Compound; Space group; Case; Theory; Calculated band gap [eV]; experiment
Mg2PtPd; Cmmm; -; HSE06; 0.00; -
Ca3SiO; Imma; -; r2SCAN0; 1.24; band gap 0.87 eV (powder, diffuse reflectance)
Lu2ZrIn; P4/mmm; -; HSE06; 0.00; -
BeHgZnS3; Imm2; -1.5% biaxial strain in the (100) plane; ωB97X; 7.19; -
KTlS; P3m1; -; DD-r2SCANH; 2.77; -
Sn3Ge4C; P3m1; -1% uniaxial strain along [0001]; revTPSS; 0.00; -
MgCdZnS3; R3m; -; HSE06; 2.86; -
RuCo2NiSi8; P4/mmm; +3% biaxial strain in the (001) plane; PBEsol; 0.00; -